Ga_Si in RuMnTiSi (F-43m) (1/8 substitution) was studied in DFT (PBEsol), where its cell parameter a equals 5.853 Å, its average distance from the dopant site to its 8 nearest neighbors equals 2.568 Å and its ΔV/V (per-atom volumes) equals 0.817 %.

ordered SrTe0.5Se2.5 (Cmm2) was studied in r²SCAN+rVV10, where its average electron effective mass equals 0.65 m_0.

Within SG4, a (010) film of La5RuSn2 (about 12 Å thick (on the ordered crystal's own axes), with Y for the outermost La) is found to have a calculated band gap of 0.00 eV.

Within DFT (PBEsol), Pd_Zr in cubic zirconium nitride (1/16 substitution) (remark: doubtful) is found to have a ΔE_sub of 5.02 eV.

Within DFT (r2SCAN), the (10-10) surface plane of RhCrAs (P-62m) (16.6 Å thick) (remark: not the ground state) is found to have a calculated band gap of 0.00 eV. When bulk RhCrAs (P-62m) is measured, the band gap is 0 eV (a metal, no gap).

Neutral Ga_Sc in GaIn3Sc2N6 (C2/m) (supercell size: 36 atoms, reference: pure elements) was studied in rMS-RPBEl (remark: doubtful: it includes the strain energy of another functional's geometry), where its defect formation energy equals 3.75 eV.

Within vdW-DF-cx, the (001) surface plane of AgScSe2 (P212121) (19.6 Å thick) is found to have an E_vac − E_CBM of 4.76 eV.

Within PET-MAD-S 1.6 (machine-learned potential), Sc6Rh5Ge (Immm) is found to have a K0 of 130 GPa.

The (001) surface of rutile-type PdF2 (P42/mnm) (3.5 Å film) was studied in DFT (PBEsol), where its work function equals 5.47 eV.

Within TM, VRbCl6 (C2/m) (remark: doubtful: it includes the strain energy of another functional's geometry) is found to have an E_form of -1.36 eV atom⁻¹.

Within HSE06+SOC, stannite CdCu2GeTe4 is found to have a calculated maximum gap around the Fermi energy of 0.584 eV and a calculated electronic gap between occupied and empty levels of 0.584 eV.

Ga_Al (site 1 of 2) in D022 vanadium trialuminide (I4/mmm) (1/27 substitution) was studied in SevenNet-l3i5 (machine-learned potential), where its ΔE_sub equals 0.01 eV.

The (010) surface plane of WZrMn2O8 (Cmmm) (10.5 Å thick) was studied in hybrid DFT (HSE06) (remark: not the ground state), where its ionization potential (IP) equals 7.64 eV.

Within hybrid DFT (HSE06), the (100) surface plane of TlGaSe2 (thallium gallium diselenide) (I4/mcm) (11.9 Å thick) is found to have a calculated min. direct gap of 1.304 eV.

Ge substituting for Ga in Zr6CuGa2 (P31m) (1 in 12) was studied in DFT (LDA), where its near-Fermi-level density of states (DOS, window half-width ≈ 0.4 eV) equals 1.158 states/eV per atom.

Within DFT (PBEsol), RhPS (P213) is found to have an E_form of -0.84 eV atom⁻¹.

Within r²SCAN+rVV10, neutral V_Au (site 1 of 3) in Zn2Au5Mn (Pbam) (calculated in a cell of 32 atoms) is found to have a near-Fermi-level density of states (DOS, window half-width ≈ 0.4 eV) of 0.322 states/eV per atom, a spin polarization ratio near the Fermi energy of -11.33 %, a total spin magnetic moment of the cell of 17.28 Bohr magnetons and a largest local spin magnetic moment μ_spin of 4.302 Bohr magnetons.

Within DFT (PBEsol), neutral V_Zn (site 3 of 3) in Zn6Fe6Hf (C2/m) (calculated in a cell of 26 atoms) (remark: doubtful: it relaxed to a cell whose proportions differ from the given one's by over 8%) is found to have a near-Fermi-level density of states (DOS, window half-width ≈ 0.4 eV) of 0.792 states/eV per atom, a spin polarization ratio near the Fermi energy of -21.35 %, a total spin magnetic moment of the cell of 21.87 Bohr magnetons and a largest local spin magnetic moment μ_spin of 2.058 Bohr magnetons.

Within DFT (LDA), neutral V_C in Sc3C2Sb (P63/mmc) (calculated in a cell of 36 atoms) is found to have a near-Fermi-level density of states (DOS, window half-width ≈ 0.4 eV) of 0.411 states/eV per atom.

CuYBC (P4/nmm) was studied in DFT (r2SCAN), where its E_form equals -0.48 eV atom⁻¹.

A (101) film of Ag2Cu3 (about 8 Å thick, with Ti for the outermost Ag) was studied in HSE12, where its near-Fermi-level density of states (DOS, window half-width ≈ 0.2 eV) equals 0.285 states/eV per atom, its spin polarization ratio near the Fermi energy equals 0.93 % and its largest local spin magnetic moment μ_spin equals 1.663 Bohr magnetons.

Within DFT (r2SCAN), Cd_Sb in SnPd7Sb2 (Fmmm) (1/6 substitution) is found to have a near-Fermi-level density of states (DOS, window half-width ≈ 0.4 eV) of 0.323 states/eV per atom.

Within r²SCAN+rVV10, Ag2Cu3Rh4 (Imm2) is found to have a near-Fermi-level density of states (DOS, window half-width ≈ 0.4 eV) of 1.101 states/eV per atom.

Within SOGGA11, Se_As (next to 3 Ag) in CuAgSr2As2 (P-6m2) (1/24 substitution) is found to have a calculated electronic gap between occupied and empty levels of 0.000 eV.